L12 TiPd3
functional: GGA-PBE
volume: 15 Å³ per atom
measured: volume 13.94 Å³/atom (diffraction)

CdIn2GeO6 (P-6m2), at 2.5 GPa
functional: LDA
volume: 12 Å³ per atom

Cu2HgSnS4 (I-42m)
functional: r²SCAN
volume: 21 Å³ per atom

W3ZrS4Se4 (P-6m2), (0001) in-plane biaxial strain of +2.4%
functional: optB88-vdW
volume: 22 Å³ per atom

Mg2Pt (P6222), +1% biaxial strain in the (10-10) plane
functional: r²SCAN
volume: 19 Å³ per atom

nisbite (NiSb2)
functional: PET-OMat-S (machine-learned potential)
volume: 21 Å³ per atom
measured: volume 20.95 Å³/atom (diffraction)

GaAlP2 (P3m1), P3m1 order with 12% unlike pairs
functional: r²SCAN
volume: 21 Å³ per atom

Pb11Bi (Pmm2), +0.8% uniaxial strain along [001]
functional: GGA-PBEsol
volume: 30 Å³ per atom

Al2NP (P3m1)
functional: GGA-PBE
volume: 15 Å³ per atom

NiAs-type MoN
functional: GGA-PBE
volume: 10 Å³ per atom
measured: MoN (P63mc): volume 10.01 Å³/atom (diffraction)

cubic perovskite RbGeI3
functional: RPBE
volume: 46 Å³ per atom
measured: volume 43.07 Å³/atom (diffraction)

Ta3V3GaGe (R3), (10-10) in-plane biaxial strain of +1.5%
functional: GGA-PBEsol
volume: 15 Å³ per atom